DFT results

magnesium lanthanum copper phosphide (MgLaCuP2) [P3m1]; LDA; calculated smallest valence-to-conduction band gap at the same k-point 1.112 eV
Ag2CdGeS2Te2 [Fmm2]; LDA; E_form -0.2 eV/atom
intermetallic HfPdCu [I4mm]; r²SCAN; E_form -0.5 eV/atom
InSbS4 [C2/m]; GGA-PBEsol; θD from the mean sound velocity 230.4 K
Mn7S3Te4 [Imm2], with the lattice vectors of Zn7S3Te4; r²SCAN (remark: without LO-TO splitting); highest phonon wavenumber at q = 0 (without LO–TO splitting) 350 cm⁻¹
InAl2P2Sb [P3m1]; r²SCAN; E_form -0.4 eV/atom
LuCu2 [Fd-3m], on the lattice of LuIr2; HSE; DOS near EF (about ±0.2 eV) 0.520 states/eV per atom
Si3Se4 [C2/m]; HSE; DOS near EF (about ±0.2 eV) 0.248 states/eV per atom
lead tin sulfide (PbSn4S5) [R-3m]; BEEF-vdW; calculated band gap 0.0 eV
Cu3PS4 [Pmn21], +1.6% biaxial strain in the (001) plane, other dimensions held; r²SCAN (remark: without LO-TO splitting); highest phonon wavenumber at q = 0 (without LO–TO splitting) 479 cm⁻¹; vs expt.: unstrained Cu3PS4 (Pmn21): highest zone-centre phonon = 539 cm⁻¹ (298 K, A' mode, IR and Raman)
Hg2ZnSe3 [Cm]; r2SCAN+D3(BJ); calculated band gap 0.0 eV
LiYPtSi [F-43m]; r²SCAN; atomic volume 17 Å^3/atom
Ga3AlAs3N [R3m]; r²SCAN; atomic volume 20 Å^3/atom
half-Heusler TiIrSb [F-43m], uniaxially strained by +2.4% along [110], zero transverse strain; DD-RSH-CAM; calculated band gap 1.5 eV; vs expt.: unstrained TiIrSb (F-43m): optical gap = 2.4 eV (diffuse reflectance)
Ti3Mo2Si3C8 [P3m1]; GGA-PBEsol; E_form 0.1 eV/atom
NaCa2SbO [P4/mmm]; mBJ; electron effective mass m* 0.25 m₀